Calculated properties

We ran WC on Pb3Hg3S3TeSe2 in P31m and found that its calculated Eg (direct) is 0.546 eV.
We ran HSE on Pb3ZrTi2O9 in Cmm2 and found that its calculated Eg (direct) is 4.298 eV.
We ran HSE06@PBE on Pb2ZrSiO6 in Amm2 and found that its calculated Eg (direct) is 3.279 eV.
We ran HSE06@PBE on MgCdZn2Se4 in P3m1 and found that its calculated Eg (direct) is 1.751 eV.
We ran GGA-PBE on CaSrSn2O6 in P4/mmm and found that its calculated Eg (direct) is 2.285 eV.
When HfSi2C3 in P63mc is calculated with GGA-PBE, the calculated Eg (direct) is 0.976 eV.
We ran GW (G₀W₀@PBE) on SrI2 in Fm-3m and found that its calculated Eg (direct) is 4.975 eV.
We ran HSE06@PBE on Nb2O5 in Pbam and found that its calculated Eg (direct) is 4.476 eV. As measured, Nb2O5 (orthorhombic, Pbam) has a band gap of 3.5 eV.
When LiAlSn2O6 in R3 (+1.2% biaxial strain in the (0001) plane) is calculated with r²SCAN, the calculated Eg (direct) is 3.176 eV.
When In2AlN3 in Cm is calculated with GGA-PBEsol, the calculated Eg (direct) is 0.536 eV.
When a 2D sheet of CaH2O2 (+0.75% biaxial strain in its plane) is calculated with GGA-PBE, the calculated Eg (direct) is 3.682 eV.
When ZnAl2SiN4 in Pm is calculated with HSE06@PBE, the calculated Eg (direct) is 3.961 eV.
When Zn2SSe in P3m1 (+2% biaxial strain in the (0001) plane, other dimensions held) is calculated with HSE, the calculated Eg (direct) is 2.428 eV.
We ran SCAN on a sheet of Bi2S3 (-2% biaxial strain in its plane) and found that its calculated Eg (direct) is 1.859 eV.
When TiSiC2 in P63mc is calculated with GGA-PBEsol, the calculated Eg (direct) is 1.000 eV.
We ran GW (G₀W₀@PBE) on wurtzite ZnO in P63mc (+1.5% uniaxial strain along [0001]) and found that its calculated Eg (direct) is 1.979 eV. Experiment gives unstrained ZnO (P63mc) a band gap of 3.3 eV (298 K).
When rock-salt AgCl in Fm-3m (-1% biaxial strain in the (001) plane) is calculated with GFN1-xTB (tight binding), the calculated Eg (direct) is 3.154 eV. In experiments on unstrained AgCl (Fm-3m), the smallest direct gap is 5.15 eV (single crystal, direct transition at zone centre).
When CuPt-ordered InP0.5As0.5 is calculated with HSE, the calculated Eg (direct) is 0.808 eV.
We ran PBE0@PBE on defect chalcopyrite CdAl2Te4 (+2% uniaxial strain along [100], other dimensions held) and found that its calculated Eg (direct) is 2.873 eV.
We ran r²SCAN on InP3O9 in Cc (-1% biaxial strain in the (001) plane) and found that its calculated Eg (direct) is 5.504 eV.
We ran LDA on CuZn2InSe4 in I-42m (at 0.5 GPa) (remark: doubtful: the gap is so narrow that the bands may be crossed or inverted) and found that its calculated Eg (direct) is 0.043 eV.
When BaSrTi2O6 in P4mm (+3% biaxial strain in the (001) plane, other dimensions held) is calculated with PBE0, the calculated Eg (direct) is 4.304 eV. When BaSrTi2O6 (alloy, Pm-3m) is measured, the smallest direct gap is 3.96 eV (film, optical transmittance).
We ran HSE06@PBE on ordered CdSe0.5Te0.5 in P-4m2 (-2.4% biaxial strain in the (001) plane) and found that its calculated Eg (direct) is 1.157 eV.
We ran LDA on PbCdS2O6 in Pm (+2% uniaxial strain along [001]) and found that its calculated Eg (direct) is 3.417 eV.